We ran HISS on MgCd<sub>3</sub>O<sub>4</sub> [P-43m, no. 215] and found that its mean atomic volume is 14.8 Å^3/atom. When HfTiCu [I4mm, no. 107] (under uniaxial strain of +1.5% in the [100] direction) is calculated with DFT-HSE06, the calculated energy band gap is 0.00 eV. When BiSbO<sub>4</sub> (bismuth antimonate) [I4<sub>1</sub>/a, no. 88] is calculated with DFT-PBEsol (remark: doubtful: the cell is unstable against strain in DFT), the C<sub>11</sub> is 192.2 GPa, the C<sub>12</sub> is 151.3 GPa, the C<sub>13</sub> is 79.24 GPa, the C<sub>33</sub> is 166.1 GPa and the C<sub>44</sub> is 22.76 GPa. We ran DFT-r2SCAN on AgAlGeO<sub>4</sub> [I-4, no. 82] and found that its min. optical phonon freq. at Γ (imag. as negative) is 71.82 cm⁻¹, its lattice thermal conductivity in the c direction at 300 K is 2.706 W/(m·K) and its mean κ<sub>lat</sub> of the monoisotopic crystal at T = 300 K is 2.832 W/(m·K). When AuAgZn2 (Fm-3m) is measured, the volume is 15.60 Å³/atom (diffraction). When AuAgZn2 [Fm-3m] is calculated with DFT (LDA), the mean atomic volume is 14.7 Å^3/atom. When BaSrBiF [P4/nmm, no. 129] is calculated with r2SCAN+D3(BJ), the hole effective mass m<sub>h</sub>* harmonically averaged over directions is 0.675 m0. When YSn3As4 [Pm-3m] is calculated with OFR2 (remark: doubtful), the DOS within ~0.4 eV of E<sub>F</sub> is 0.322 states/eV per atom. When PtRh [R-3m] is calculated with DFT (LDA), the mean atomic volume is 14.0 Å^3/atom. We ran rVV10 on Ge<sub>2</sub>NiCl<sub>6</sub> [P-3, no. 147] and found that its formation energy per atom is -0.94 eV/atom. We ran DFT-r2SCAN on V3Ru [Cmcm] and found that its electrical resistivity at 300 K is 10.6 uOhm cm. When BiGaF6 [R-3] (+1% biaxial strain in the (11-20) plane, other dimensions held) is calculated with PBE0+SOC (remark: without LO-TO splitting), the maximum zone-center phonon frequency (no LO-TO splitting) is 603 cm⁻¹. When Ca<sub>3</sub>SeC<sub>3</sub> [P-6m2, no. 187] (under uniaxial strain of -0.75% in the [0001] direction) is calculated with B3LYP, the min. optical phonon freq. at Γ (imag. as negative) is 82.33 cm⁻¹. We ran DFT-r2SCAN on SrBaTi<sub>2</sub>N<sub>4</sub> [P4mm, no. 99] and found that its hole effective mass m<sub>h</sub>* harmonically averaged over directions is 0.941 m0. We ran r2SCAN+SOC on AlTlSb<sub>2</sub> [I-42d, no. 122] and found that its formation energy per atom is -0.09 eV/atom. We ran DFT-PBEsol on MgAuCu2 [I-4m2] and found that its min. optical phonon freq. at Γ (imag. as negative) is 106.7 cm⁻¹, its basal-plane resistivity due to electron-phonon scattering at 300 K is 4.182 uOhm cm, its 300 K lattice-scattering resistivity along c is 3.721 uOhm cm, its electron-phonon coupling strength λ is 0.217 and its electron mean free path λ (300 K) is 21.33 nm. We ran DFT-HSE06 on InGa3AsBi3 [R3m] and found that its formation energy per atom is -0.08 eV/atom. When K<sub>2</sub>MgGeS<sub>4</sub> [I-42m, no. 121] is calculated with DFT-r2SCAN, the min. optical phonon freq. at Γ (imag. as negative) is 88.27 cm⁻¹, the ε<sub>∞</sub> (isotropic average) is 4.010, the zero-frequency electronic refractive index (directional average) is 2.002 and the signed birefringence (n<sub>ε</sub> − n<sub>ω</sub>) is 0.122. When B2 PdAl [Pm-3m, no. 221] (strained +3.38% in shear between [110] and [001]) is calculated with SCAN, the calculated energy band gap is 0.00 eV. When BeZn<sub>2</sub>CdSeTe<sub>3</sub> [Pm, no. 6] is calculated with DFT-PBEsol (remark: doubtful), the ε<sub>∞</sub> (isotropic average) is 8.388 and the zero-frequency electronic refractive index (directional average) is 2.896. We ran DFT (LDA) on Hf<sub>2</sub>ZnN [P6<sub>3</sub>/mmc, no. 194] (under 4.5 GPa) and found that its DOS within ~0.2 eV of E<sub>F</sub> is 0.417 states/eV per atom. We ran DFT-PBEsol on Ti<sub>2</sub>IrSi<sub>2</sub> [Immm, no. 71] (remark: without LO-TO splitting) and found that its maximum zone-center phonon frequency (no LO-TO splitting) is 525 cm⁻¹. We ran DFT-HSE06 on Ta<sub>5</sub>Rh<sub>2</sub> [I4/mmm, no. 139] and found that its mean atomic volume is 16.9 Å^3/atom. When Ba<sub>2</sub>CaV<sub>2</sub>O<sub>8</sub> [R-3m, no. 166] (with the lattice vectors of Ba<sub>2</sub>SrV<sub>2</sub>O<sub>8</sub>) is calculated with DD-r2SCANH, the calculated minimum direct energy gap is 6.962 eV. We ran DFT-r2SCAN on Pt3Ni2Au [P4/mmm] (remark: doubtful; without LO-TO splitting) and found that its maximum zone-center phonon frequency (no LO-TO splitting) is 242 cm⁻¹.